Calculations on YLu2ScO6 (No. 146) ((11-20) plane strained biaxially by +1%) with HSE06 yield a calculated band gap Eg of 5.84 eV.
With vdW-DF-C09, we obtain for CsKTeCl6 (F-43m) (+3% biaxial strain in the (111) plane) a calculated band gap Eg of 2.21 eV.
With SCAN, we obtain for Hf2TiVN4 (No. 99) (pressurized to 4 GPa) a calculated band gap Eg of 0.00 eV.
Calculations on CsNiCl3-type caesium cadmium bromide (under uniaxial strain of +1% in the [11-20] direction) with PBE yield a calculated band gap Eg of 2.91 eV. When unstrained CsCdBr3 (P63/mmc) is measured, the optical gap is 4.1 eV (experimental value quoted from earlier work).
With PBE+SOC, we obtain for K5NaTe3 (No. 189) a calculated band gap Eg of 1.01 eV.
Calculations on Cd2HgF6 (C2/m) with HSE06 yield a calculated band gap Eg of 4.13 eV.
With PBE0@PBE, we obtain for Ga5AlN6 (No. 156) a calculated band gap Eg of 4.14 eV.
With HSE06, we obtain for HfZrTi2O8 (Amm2) a calculated band gap Eg of 3.96 eV.